In experiments on unstrained HfO2 (monoclinic, P21/c), the smallest direct gap is 5.61 eV (powder, 300 K, diffuse reflectance). At the HSE06@PBE level, m-HfO₂ (+1.2% biaxial strain in the (001) plane) shows a calculated lowest direct bandgap of 5.947 eV.
At the HSE06@PBE level, YGa₂N₃ [Cm, no. 8] (at 2.5 GPa) shows a calculated lowest direct bandgap of 2.533 eV.
In the lab, unstrained LaAlO3 (perovskite, R-3c) shows a band gap of 5.6 eV. At the revPBE+D3(BJ) level, cubic LaAlO3 [Pm-3m] (-1% biaxial strain in the (001) plane) shows a calculated lowest direct bandgap of 3.416 eV.
At the GW (G0W0 from PBEsol) level, Cu₂InAlO₄ [P3̄m1, no. 164] shows a calculated lowest direct bandgap of 2.619 eV.
At the GGA-PBEsol level, ScTaO₄ [Cmc2₁, no. 36] (at 5 GPa) shows a calculated lowest direct bandgap of 3.762 eV.
Experimentally, HfS3 (monoclinic ZrSe3-type, P21/m) has a smallest direct gap of 2.3 eV (nanostructure, UV-vis-NIR absorption). At the LDA level, HfS₃ [P2₁/m, no. 11] (-3% uniaxial strain along [001]) shows a calculated lowest direct bandgap of 0.992 eV.
Experimentally, unstrained ZnS (2H, P63mc) has a band gap of 3.91 eV (2 K, gap at Gamma). At the HSE06@PBE level, 2H-ZnS (+2.4% uniaxial strain along [11-20]) shows a calculated lowest direct bandgap of 3.371 eV.
Experiment gives PbSnO3 (Fd-3m) a band gap of 2.8 eV (powder, UV-vis diffuse reflectance). According to GGA-PBE, PbSnO₃ [R32, no. 155] has a calculated lowest direct bandgap of 1.435 eV.
At the GGA-PBE level, Sn₃SiO₈ [R3̄, no. 148] shows a calculated lowest direct bandgap of 1.402 eV.
As measured, NaBiS2 (alloy, Fm-3m) has a band gap of 1.4 eV (nanostructure, optical absorption). According to HSE06@PBE, NaBiS2 [I41/amd] has a calculated lowest direct bandgap of 1.245 eV.
According to r²SCAN, Sc₄InN₅ [Immm, no. 71] (+1.6% biaxial strain in the (010) plane) has a calculated lowest direct bandgap of 1.109 eV.
At the r²SCAN level, PbAs₂S₄ [Pnma, no. 62] (+1.5% biaxial strain in the (010) plane) shows a calculated lowest direct bandgap of 1.185 eV.
According to HSE06@PBE, MgS [P6₃mc, no. 186] has a calculated lowest direct bandgap of 4.375 eV.
At the r²SCAN level, HgZnS2 [P3m1] (at 1 GPa) shows a calculated lowest direct bandgap of 0.905 eV.
In the lab, unstrained BaZr0.5Sn0.5O3 (alloy, Pm-3m) shows a band gap of 4.2 eV (UV-vis diffuse reflectance at room temperature). According to revTPSS, Ba₂ZrSnO₆ [P4/mmm, no. 123] (+2% uniaxial strain along [110], other dimensions held) has a calculated lowest direct bandgap of 3.613 eV.
At the PBE0 level, Ga₅As₄Sb [R3m, no. 160] shows a calculated lowest direct bandgap of 1.151 eV.